{"compound": "Ta2Cr", "space_group": "P4/nmm", "method": "PET-OMat-S (machine-learned potential)", "elastic constant C44 [GPa]": 29.80, "polycrystalline Poisson's ratio ν (Hill average)": 0.417, "v_L (polycrystal) [km s⁻¹]": 4.143, "isotropic aggregate V_S [km s⁻¹]": 1.565, "Debye temperature from elastic wave velocities [K]": 209.3}
{"compound": "IrGa₂", "space_group": "Immm", "method": "DFT-LDA", "volume [Å³/atom]": 14.0, "experiment": "IrGa2 (Cmcm): volume 15.32 Å³/atom (diffraction)"}
{"compound": "Li₂CaLa₃Co₃Cu₃", "space_group": "C2", "method": "r²SCAN", "volume [Å³/atom]": 20.3}
{"compound": "LiTiRhSi", "space_group": "F4̄3m", "method": "r²SCAN", "volume [Å³/atom]": 13.1}
{"compound": "IrAgCuAl", "space_group": "F4̄3m", "method": "HISS", "volume [Å³/atom]": 13.9}
{"compound": "CuGaI₄", "space_group": "C2", "method": "Hartree-Fock", "volume [Å³/atom]": 51.3, "experiment": "CuGaI4 (I-4): volume 35.91 Å³/atom (diffraction)"}
{"compound": "TiCuCoAl", "space_group": "F-43m", "system": "on the lattice of TiIrCoAl", "method": "HSE", "remark": "without LO-TO splitting", "top zone-centre optical mode [cm⁻¹]": 296}
{"compound": "PdAuCuSn₂", "space_group": "P3m1", "method": "r2SCAN+SOC", "N(E) within ~0.2 eV of E_F [states/eV per atom]": 0.310}
{"compound": "LaRhAs", "space_group": "I4₁md", "method": "PET-OMat-S (machine-learned potential)", "lowest zone-center optical phonon frequency (negative if imaginary) [cm⁻¹]": 49.57}
{"compound": "LiAgCl₂", "space_group": "P4̄m2", "method": "MGGAC", "calculated smallest valence-to-conduction band gap at the same k-point [eV]": 3.339}
{"compound": "Mg₂CuAu₄", "space_group": "I4/mmm", "method": "HSE", "calculated E_gap [eV]": 0.00}
{"compound": "NaAg₄Br₅", "space_group": "I4/mmm", "system": "+1.6% equibiaxial strain in (001), other strain components zero", "method": "r²SCAN", "calculated E_gap [eV]": 1.54}
{"compound": "Ti₆InSb₂", "space_group": "P6̄2m", "method": "SevenNet-l3i5 (machine-learned potential)", "remark": "doubtful: it relaxed to a cell whose proportions differ from the given one's by over 8%; without LO-TO splitting", "top zone-centre optical mode [cm⁻¹]": 262}
{"compound": "CaCu2InS4", "space_group": "I-42m", "method": "GGA-PBEsol", "elastic constant C33 [GPa]": 69.04, "elastic constant C44 [GPa]": 18.87, "polycrystalline Poisson's ratio ν (Hill average)": 0.342, "v_L (polycrystal) [km s⁻¹]": 4.710, "isotropic aggregate V_S [km s⁻¹]": 2.308, "Debye temperature from elastic wave velocities [K]": 288.2}
{"compound": "Ta2AgF12", "space_group": "P-1", "method": "r2SCAN+D3(BJ)", "remark": "without LO-TO splitting", "top zone-centre optical mode [cm⁻¹]": 730}
{"compound": "ZrTi₂InB", "space_group": "P4/mmm", "method": "r²SCAN", "volumetric mass density [g/cc]": 5.929, "mean nearest-neighbour distance [Å]": 2.386, "lattice parameter a [Å]": 4.365, "c-axis lattice parameter [Å]": 4.595, "average nearest-neighbor distance at the 2-coordinate Zr site [Å]": 2.298}
{"compound": "Li₂CdGeS₂Te₂", "space_group": "Fmm2", "method": "PET-MAD-S 1.6 (machine-learned potential)", "remark": "without LO-TO splitting", "top zone-centre optical mode [cm⁻¹]": 394}
{"compound": "BaCaZnCd", "space_group": "F-43m", "method": "r²SCAN", "volume [Å³/atom]": 31.4}
{"compound": "Al₄BAs₄Sb", "space_group": "R3m", "method": "r²SCAN", "lowest zone-center optical phonon frequency (negative if imaginary) [cm⁻¹]": 46.57}
{"compound": "La₄Se₃O₄", "space_group": "Amm2", "method": "PBEsol0", "volume [Å³/atom]": 20.5, "experiment": "volume 21.19 Å³/atom (diffraction)"}
{"compound": "AgCNS", "space_group": "C2/c", "system": "[010], [100] shear strain component = +4.5%", "method": "r²SCAN", "remark": "doubtful: it relaxed to a cell whose proportions differ from the given one's by over 8%", "energy difference ΔE with respect to the unstrained lattice [meV atom⁻¹]": 1.719, "stress in shear [GPa]": 0.680}
{"compound": "K₂I₂BrCl", "space_group": "P1", "method": "GGA-PBEsol", "volume [Å³/atom]": 38.3}
{"compound": "Be2Zn3Se4Te", "space_group": "R3m", "system": "-3% biaxial strain in the (11-20) plane, other dimensions held", "method": "GGA-PBEsol", "energy difference ΔE with respect to the unstrained lattice [meV atom⁻¹]": 20.38, "average in-plane normal stress (+ tensile, − compressive) [GPa]": -5.457}
{"compound": "KNa2TlBrCl3", "space_group": "Pm", "system": "+3% biaxial strain in the (001) plane", "method": "GGA-PBEsol", "volume [Å³/atom]": 28.2}
{"compound": "Y3Ni2Cu", "space_group": "P4/mmm", "method": "r²SCAN", "remark": "without LO-TO splitting", "top zone-centre optical mode [cm⁻¹]": 175}
{"compound": "Mg3CdO4", "space_group": "P-6m2", "method": "AM05", "Debye temperature from elastic wave velocities [K]": 467.4}
{"compound": "K₄IBrCl₂F₄", "space_group": "Amm2", "system": "-3% (001) biaxial strain", "method": "GGA-PBEsol", "lowest zone-center optical phonon frequency (negative if imaginary) [cm⁻¹]": 47.45, "average ε_∞": 2.675, "n_∞ (orientational average)": 1.636}
{"compound": "YNiAuZn", "space_group": "R3m", "method": "SevenNet-l3i5 (machine-learned potential)", "volume [Å³/atom]": 18.6}
{"compound": "AlWN3", "space_group": "P21/m", "method": "r²SCAN", "heat of formation [eV atom⁻¹]": -0.70}
{"compound": "Ti₂CO", "space_group": "P3̄m1", "system": "fixed Ti₂CN cell", "method": "r²SCAN", "N(E) within ~0.4 eV of E_F [states/eV per atom]": 0.476}
{"compound": "Rb₃Ag₃Sb₂", "space_group": "R3̄m", "method": "GGA-PBEsol", "electron band mass [m0]": 0.30}
{"compound": "B1 cadmium selenide", "system": "-1% (001) biaxial strain", "method": "PET-OMat-S (machine-learned potential)", "energy difference ΔE with respect to the unstrained lattice [meV atom⁻¹]": 1.858, "average in-plane normal stress (+ tensile, − compressive) [GPa]": -1.269}